Simulation summary

Crystal & Symmetry & Functional & Remark & Formation energy [eV per atom] & experiment \\
\hline
Al2AsSb & P3m1 & DFT-r2SCAN & - & -0.40 & - \\
tetragonal NaAlPo2 & I4/mcm & PET-MAD-S 1.6+D3(BJ) (machine-learned potential) & - & -0.58 & - \\
monoclinic In5AlAs2P2Sb2 & Pm & DFT-PBEsol & - & -0.15 & - \\
orthorhombic Sc4P3S & Cmmm & PET-MAD-S 1.6 (machine-learned potential) & - & -1.85 & - \\
rhombohedral Mg2BiN & R-3m & MS1 & doubtful: it includes the strain energy of another functional's geometry & -0.55 & - \\
tetragonal In2AlAs2Sb & I-4m2 & DFT-PBEsol & - & -0.19 & - \\
monoclinic Pb8Se3Te4S & Pm & DFT-r2SCAN & - & -0.57 & - \\
hexagonal Co4PtNi & P6/mmm & DFT-HSE06 & doubtful: it includes the strain energy of another functional's geometry & -0.22 & - \\
tetragonal ScTaGa & P4/nmm & rev-vdW-DF2 & doubtful: it includes the strain energy of another functional's geometry & -0.38 & - \\
tetragonal BaRh4Sn6 & I-42m & DFT-PBEsol & - & -0.59 & - \\
orthorhombic Cr2Ir3Rh9Pd2 & Fmm2 & DFT-r2SCAN & - & -0.05 & - \\
cubic NaAu3TiTe4 & P-43m & DFT-PBEsol & - & -0.37 & - \\
hexagonal Cs3AgO & P6_3/mmc & DFT-PBEsol & - & -0.61 & - \\
hexagonal Hg4N2ICl & P6_3/mmc & SOGGA & - & 0.14 & - \\
LaAuSn & P63mc & DFT-HSE06 & doubtful: it includes the strain energy of another functional's geometry & -0.96 & - \\
cubic TiS2 & - & MACE-MPA-0 (machine-learned potential) & - & -1.26 & TiS2 (P-3m1): formation enthalpy -407 kJ/mol (powder, thermochemical tables of Kubaschewski et al.) \\
tetragonal PdTl2 & I4/mcm & DFT-PBEsol & - & -0.16 & - \\
tetragonal BaPdP & I4_1md & r²SCAN+SOC & - & -1.03 & - \\
monoclinic VFe5C2 & P2_1 & DFT-PBEsol & - & -0.15 & - \\
orthorhombic CsKAc2Cl8 & Imma & DFT-r2SCAN & - & -2.61 & - \\
orthorhombic BaNiGe & Cmce & r²SCAN+rVV10 & - & -0.54 & - \\
PbGe3Si14C2 & Pm & DFT-r2SCAN & - & 0.29 & - \\
orthorhombic Sr3Zn11 & Immm & DFT-PBEsol & - & -0.19 & - \\
orthorhombic SrCe2Au6Ge6 & Fmmm & SevenNet-l3i5 (machine-learned potential) & - & -0.48 & - \\